Calculations on ε-ZrH2 (at 16 GPa) with DFT-LDA yield a resistivity times mean free path, ρλ (in the basal plane) of 19.23 10⁻¹⁶ Ω m² and a resistivity times mean free path, ρλ (along c) of 17.15 10⁻¹⁶ Ω m².
Calculations on NbMo2Al [P4/mmm] with r2SCAN meta-GGA yield a resistivity from phonons at 300 K (in the basal plane) of 55.24 μΩ cm, a resistivity from phonons at 300 K (along c) of 20.34 μΩ cm, an electron-phonon coupling constant λ of 0.661 and an electrons' mean free path at 300 K of 3.520 nm.
With PET-OMAD-S (machine-learned potential), we obtain for RhCuAl2 [P4/mmm] a shear modulus (Hill average) of 64.04 GPa, a Young's modulus (Hill average) of 168.7 GPa, an elastic constant C11 of 211.5 GPa, an elastic constant C12 of 118.1 GPa, an elastic constant C13 of 136.2 GPa and an elastic constant C33 of 178.2 GPa.
Calculations on chalcopyrite LiGaTe2 with DFT-LDA yield a volume of 28.2 Å³ per atom.
Calculations on ordered GaP0.5Sb0.5 [P-4m2] (on the lattice of In2PSb) with DFT (PBEsol) yield a mean distance to the nearest neighbour of 2.645 Å and a mean distance from the Ga site to its 4 nearest neighbours of 2.687 Å.
With RPBE, we obtain for InBPSb [P3m1] a calculated band gap of 0.31 eV.
Calculations on AlBP2 [P3m1] (+1% biaxial strain in the (11-20) plane) with DFT (PBEsol) yield a bulk modulus of 101 GPa.
Calculations on NaLi3I4 [Pm-3m] with DFT (PBE) yield a longitudinal speed of sound in a polycrystal of 2.909 km/s, a transverse speed of sound in a polycrystal of 1.679 km/s and an elastic Debye temperature of 179.7 K.
With DFT (PBEsol), we obtain for ordered CaTe0.25S0.75 [Pm-3m] a bulk modulus of 54 GPa.
With DFT-LDA, we obtain for NbCoSn [F-43m] a volume of 16.6 Å³ per atom. Experiment gives NbCoSn (F-43m) a volume of 17.53 Å³/atom (diffraction).
Calculations on TiNi2Pt [Fm-3m] with DFT-LDA yield a volume of 12.4 Å³ per atom.
Calculations on BeZnS2 [P-4m2] with DFT (PBE) (remark: doubtful) yield an electron effective mass of 0.43 electron masses.